DFT results

r2SCAN+rVV10 run on WO2Cl2·H2O in Pmn2_1 finished: V/N = 14.9 A^3/atom
r2SCAN run on indium monosulfide in Pnma finished: V/N = 26.9 A^3/atom [measured: InS (Pnnm): volume 23.29 Å³/atom (diffraction)]
r2SCAN run on Ca2ZnPN in P4/mmm finished: V/N = 17.9 A^3/atom
r2SCAN+rVV10 run on NaLi3S2 in Pmn2_1 finished: V/N = 15.6 A^3/atom